Calculated properties

When AlB₃N₄ in Imm2 is calculated with PET-OMat-S (machine-learned potential) (remark: doubtful: it includes the strain energy of another functional's geometry), the heat of formation is -0.9 eV per atom.

We ran LAK on VTi₂HfO₈ in P4̄m2 and found that its density of states N(E) averaged over approximately E_F ± 0.4 eV is 0.237 states/eV per atom, its spin polarization near the Fermi level is 99.58 % and its maximum local spin moment is 1.045 Bohr magnetons.

We ran PBEsol on a 2D sheet of GaInS₂ (under an in-plane biaxial strain of +3%) (remark: doubtful) and found that its electron affinity (EA) is 4.9 eV.

We ran PBEsol on InSc2AlS6 in R3 and found that its mass density is 3.518 g/cm3, its average nearest-neighbor distance ⟨d_NN⟩ is 2.452 angstrom, its a is 6.355 angstrom, its c is 17.17 angstrom and its S-site bond length averaged over the 4 nearest neighbours is 2.546 angstrom.

When Mo₃NaO₉ in P6/mmm is calculated with PBE, the mass density is 4.134 g/cm3, the average nearest-neighbor distance ⟨d_NN⟩ is 1.979 angstrom, the a is 7.425 angstrom, the c is 3.827 angstrom and the Mo-site bond length averaged over the 6 nearest neighbours is 1.920 angstrom.

We ran PBE on HfZr3O8 in Amm2 (+2.25% uniaxial strain along [010], other dimensions held) and found that its CBM effective mass is 0.85 m₀.

We ran PBEsol on Ni₄Pt in C2/m (ferromagnetically ordered) and found that its density of states N(E) averaged over approximately E_F ± 0.4 eV is 1.503 states/eV per atom, its spin polarization near the Fermi level is -56.85 % and its maximum local spin moment is 0.654 Bohr magnetons.

When SnSi₂ in P3̄m1 is calculated with LAK, the atomic volume is 25 Å^3/atom.

We ran PBE on GaB4P5 in Cm (+1.2% shear strain between [001] and [010]) (remark: doubtful) and found that its direction-averaged hole mass m_h (harmonic mean) is 0.315 m₀.

When Zn5S3Te2 in C2 (+3% uniaxial strain along [010], other dimensions held) is calculated with PET-OMat-S (machine-learned potential), the E_strained − E_unstrained is 5.065 meV/atom and the uniaxial stress (tension positive) is 2.260 GPa.

When GaIn₃Te₂Se₂ in C2 (+1.5% biaxial strain parallel to (010)) is calculated with PBEsol, the atomic volume is 28 Å^3/atom.

When GaHF₂ in P4/mmm (keeping the ScHF₂ lattice) is calculated with PBE, the average nearest-neighbor distance ⟨d_NN⟩ is 1.992 angstrom and the Ga-site bond length averaged over the 6 nearest neighbours is 2.003 angstrom.

We ran PBE on Ba2TiSnO6 in P4/mmm and found that its a is 4.110 angstrom, its c is 8.182 angstrom, its mass density is 6.456 g/cm3, its average nearest-neighbor distance ⟨d_NN⟩ is 2.190 angstrom, its shortest O nearest-neighbour distance is 1.971 angstrom and its longest center-to-vertex distance in the O coordination polyhedron is 2.120 angstrom.

When Ga3AlAs4 in P3m1 (+2.4% uniaxial strain along [0001]) is calculated with r2SCAN, the E_strained − E_unstrained is 6.004 meV/atom and the uniaxial stress (tension positive) is 3.541 GPa.

We ran PBE on a 2D sheet of MoWTe₄ and found that its WF is 4.4 eV.

As measured, SbAs (R3m) has a band gap of 0 eV (metallic, no gap). When SbAs in P21/m is calculated with mBJ, the calculated bandgap is 0.0 eV.

As measured, AgTi3 (P4/mmm) has a volume of 17.31 Å³/atom (diffraction). When AgTi₃ in Pm3̄m is calculated with PBEsol, the atomic volume is 16 Å^3/atom.

When Ru₄GeSi₃ in R3 (uniaxial strain ∥ [0001]: +1.5%) is calculated with PBE, the calculated bandgap is 0.2 eV.

When Cr₂Mo₄ScO₁₇ in P3̄m1 is calculated with PBE+U, the atomic volume is 14 Å^3/atom.

We ran LDA on ReMoSSe3 in P3m1 and found that its net spin moment is 0.0 μ_B/atom.

When Ga4P3As in Cm (+3% uniaxial strain along [010]) is calculated with GFN1-xTB (tight binding), the E_strained − E_unstrained is 5.669 meV/atom and the uniaxial stress (tension positive) is 2.623 GPa.

We ran GFN1-xTB (tight binding) on karrooite (magnesium dititanate) (-2% biaxial strain parallel to (001)) and found that its E_strained − E_unstrained is 7.171 meV/atom and its average of the two in-plane principal stresses (tension taken as positive) is -5.927 GPa.

When Mn6IrPd in P-6m2 is calculated with PBEsol, the heat of formation is -0.1 eV per atom.

We ran PBEsol on Cd₄CaSrSb₄ in P3̄m1 (-0.5% biaxial strain parallel to (0001)) and found that its a is 4.650 angstrom, its c is 15.29 angstrom, its mass density is 6.175 g/cm3, its average nearest-neighbor distance ⟨d_NN⟩ is 2.938 angstrom, its shortest Ca nearest-neighbour distance is 3.210 angstrom and its longest center-to-vertex distance in the Ca coordination polyhedron is 3.210 angstrom.